r²SCAN predicts that Al3 Dy5 O12 in #230 has a cell volume per atom of 12.4 Å^3/atom.
r2SCAN+D3 predicts that Bi2 Pt3 Rh2 Sb4 in #164 has a cell volume per atom of 21.6 Å^3/atom.
HSEsol gives ZnNi(CN)4 (zinc tetracyanonickelate) in #132 a cell volume per atom of 17.8 Å^3/atom.
r²SCAN gives Fe4 Mn2 Sn6 Zr1 in #65 a cell volume per atom of 17.5 Å^3/atom.
r²SCAN predicts that Cd1 Mn2 Pt1 Te40 Zn36 in #1 has a cell volume per atom of 28.8 Å^3/atom.
r2SCAN+rVV10 predicts that H6 N4 O12 in #2 has a cell volume per atom of 10.2 Å^3/atom.
r²SCAN gives Ta5Mo10ZnGe5C12 in P31m a cell volume per atom of 12.5 Å^3/atom.
r2SCAN+rVV10 predicts that Mg1 Pt2 in #164 has a cell volume per atom of 15.2 Å^3/atom.
r²SCAN gives As16 Be1 Ca7 Mn16 in #8 a cell volume per atom of 21.3 Å^3/atom.
r2SCAN+rVV10 predicts that patronite vanadium tetrasulfide has a cell volume per atom of 21.0 Å^3/atom. In experiments on it, the volume is 20.99 Å³/atom (diffraction).
r²SCAN gives V2O3 (vanadium sesquioxide) in #13 a cell volume per atom of 10.1 Å^3/atom. In experiments on V2O3 (R-3c), the volume is 9.86 Å³/atom (diffraction).
r²SCAN gives C3 Hf4 Tl2 in #166 (spin-unpolarized) a cell volume per atom of 16.5 Å^3/atom.